{"compound": "orthorhombic GeS", "method": "rev-vdW-DF2", "average volume per atom [Å³/atom]": 20.8, "observed": "volume 20.48 Å³/atom (diffraction)"}
{"compound": "PbSnI6", "space_group": "R3", "system": "sheet, 2 layers", "method": "rev-vdW-DF2", "calculated band-gap energy [eV]": 0.63}
{"compound": "CoCuSn2", "space_group": "P-3m1", "system": "(11-20) surface, 4.0 Å film", "method": "GGA-PBEsol", "surface formation energy [J/m²]": 1.27}
{"compound": "gamma-CuBr", "system": "(110) facet, 15.8-Å-thick slab", "method": "PW91", "valence band maximum below the vacuum level [eV]": 5.15}
{"compound": "Hf2W2N5", "space_group": "C2/m", "system": "(010) facet, 8.5-Å-thick slab", "method": "rev-vdW-DF2", "remark": "doubtful: it includes the strain energy of another functional's geometry", "surface formation energy [J/m²]": 1.68}
{"compound": "CsCl", "space_group": "Pm-3m", "system": "(110) facet, 14.0-Å-thick slab", "method": "LDA", "surface formation energy [J/m²]": 0.24}
{"compound": "SnGeSiN4", "space_group": "P21/m", "method": "r²SCAN+D3(BJ)", "lowest optical phonon frequency at Γ (imaginary shown as negative) [cm^-1]": 91.38}
{"compound": "Ca2P", "space_group": "R-3m", "system": "O_P center, doped with 14.3% oxygen and biaxially strained by -1% in the (0001) plane", "method": "PBE+D3(BJ)", "electronic density of states near the Fermi level (within about 0.4 eV) [states/eV per atom]": 0.509}
{"compound": "CoNiGeSi", "space_group": "Pmc21", "system": "(010) facet, 5.9-Å-thick slab", "method": "GGA-PBEsol", "electronic density of states near the Fermi level (within about 0.2 eV) [states/eV per atom]": 0.534}
{"compound": "ZrSnSSe3", "space_group": "P3m1", "system": "P substituting for S, 1 in 4", "method": "LDA", "energy of substitution [eV]": 2.34}
{"compound": "Ca3Hg3AsP2", "space_group": "P-6", "method": "GGA-PBEsol", "electronic density of states near the Fermi level (within about 0.4 eV) [states/eV per atom]": 0.383}
{"compound": "FeB-type HfSi", "system": "(100) facet, 6.8-Å-thick slab", "method": "GGA-PBEsol", "average nearest-neighbor distance [Å]": 2.526, "extent of the slab's atomic coordinates along the surface normal [Å]": 5.201, "separation of the closest pair of atoms [Å]": 2.419}
{"compound": "pyrite-type NiS2", "space_group": "Pa-3", "system": "neutral Ni-on-S antisite, 24-atom cell, Ni-rich", "method": "PET-OMat-S (machine-learned potential)", "formation enthalpy [eV]": 0.73}
{"compound": "MgZnO2", "space_group": "P4/mmm", "system": "(110) surface, 6.3 Å film", "method": "HSE06@PBE", "valence band maximum below the vacuum level [eV]": 5.74}
{"compound": "ZrTi3Si4", "space_group": "Pm", "system": "Zr_Ti× center (site 2 of 3), calculated in a cell of 32 atoms", "method": "r²SCAN", "electronic density of states near the Fermi level (within about 0.4 eV) [states/eV per atom]": 0.352}
{"compound": "CdNi2O4", "space_group": "Fd-3m", "method": "PBEsol+U", "magnetic moment [Bohr magnetons per atom]": 0.29}